Simulation summary

| Crystal | Symmetry | Case | Method | Remark | Result | expt. |
|---|---|---|---|---|---|---|
| Sn₄Cu₃Au₄Pd | C2/m, No. 12 | at 1.5 GPa | r²SCAN | - | unit cell dimension a 5.774 angstrom; b 12.99 angstrom; unit-cell parameter c 5.788 angstrom; volumetric mass density 11.95 g/cm3; average nearest-neighbour interatomic distance 2.691 angstrom; shortest Au–X distance (X in the first shell) 2.647 angstrom | - |
| hexagonal-diamond Ge | P63/mmc | +3.6% biaxial strain in the (10-10) plane, other dimensions held | PET-OMat-S (machine-learned potential) | without LO-TO splitting | ω_max(Γ) 260 cm⁻¹ | unstrained Ge (4-layer polytype, P63/mmc): highest zone-centre phonon = 299 cm⁻¹ (powder, Raman) |